{"formula": "PtSn4", "sg": "Ccce", "case": "+2% biaxial strain in the (001) plane", "observed": "unstrained PtSn4 (Ccce): volume = 23.39 Å³/atom (diffraction)", "xc": "DFT-PBEsol", "volume [Å³ per atom]": 24}
{"formula": "CuAu-ordered GaInP2", "sg": "P-4m2, #115", "xc": "DFT (LDA)", "Debye temperature (elastic) [K]": 357.3}
{"formula": "InAlN2", "sg": "Pmn21", "xc": "RPBE+D3", "hole eff. mass (directional harmonic avg.) [m0]": 0.437}
{"formula": "cubic perovskite strontium hafnium oxide", "xc": "DFT-PBE", "volume [Å³ per atom]": 14}
{"formula": "NaRbO8I2", "sg": "R-3m, #166", "xc": "DFT-PBEsol", "remark": "doubtful", "heat of formation [eV atom⁻¹]": -0.8}
{"formula": "hafnium zirconium vanadium nitride Hf2Zr3VN6", "sg": "C2, #5", "case": "ε = +3% along [010], all other strain components zero", "xc": "MACE-MPA-0 (machine-learned potential)", "strain energy per atom [meV per atom]": 11.99, "longitudinal stress in uniaxial tension (+) or compression (−) [GPa]": 10.66}
{"formula": "wolframite-type ScTaO4", "sg": "P2/c", "xc": "DFT-PBE", "calculated density [g/cc]": 6.761, "mean nearest-neighbour (NN) spacing [Å]": 1.962, "unit-cell parameter a [Å]": 4.828, "lattice constant b [Å]": 5.740, "cell parameter along the c axis [Å]": 5.140, "lattice parameter β (conventional cell) [deg]": 91.37}
{"formula": "RuIrCo2", "sg": "C2/m", "case": "+1.6% uniaxial strain along [010], other dimensions held", "xc": "DFT-PBEsol", "electronic DOS in a window of about ±0.2 eV centered on the Fermi energy [states/eV per atom]": 1.486, "average band velocity magnitude at EF [10⁵ m/s]": 3.226, "spin polarisation in the vicinity of the Fermi level [%]": -9.44, "highest spin moment of any atom [Bohr magnetons]": 1.327}